Calculated properties

thallous tungstate (P-1)
functional: HSE
calculated electronic band gap: 2.96 eV

Ba3BiI3 (I4132)
functional: HSE
calculated electronic band gap: 1.75 eV

LiCuCdGeS<sub>4</sub> (Pc)
functional: HSE
calculated electronic band gap: 2.34 eV

SiC (P3)
functional: HSE
calculated electronic band gap: 3.26 eV
experimental value: SiC (P63mc): band gap = 3.33 eV (optical)

Sr<sub>5</sub>V<sub>3</sub>O<sub>13</sub> (P-6)
functional: HSEsol
calculated electronic band gap: 3.83 eV

Ca<sub>2</sub>HgO<sub>2</sub>(O<sub>2</sub>) (C2/m)
functional: HSE
calculated electronic band gap: 3.33 eV

thulium aluminium garnet (Ia-3d)
functional: HSE
remark: 4f levels left out
calculated electronic band gap: 6.58 eV

LaAu3O6 (C2/c)
functional: HSE
calculated electronic band gap: 2.67 eV